{"compound": "hexagonal ZrCuP", "space_group": "#189", "method": "SevenNet-l3i5 (machine-learned potential)", "V/N [A^3/atom]": 15}
{"compound": "ThTi2O6", "space_group": "C2/c", "system": "+1% uniaxial strain along [010]", "method": "PBEsol", "average electron effective mass [m0]": 2.86}
{"compound": "nitratine (sodium nitrate)", "space_group": "#167", "experiment": "volume = 12.28 Å³/atom (diffraction)", "method": "PET-MAD-S 1.6 (machine-learned potential)", "V/N [A^3/atom]": 12}
{"compound": "hexagonal Bi2GaInSe6", "space_group": "#187", "method": "MACE-MPA-0 (machine-learned potential)", "lowest zone-center optical phonon frequency (negative if imaginary) [cm⁻¹]": -55.97}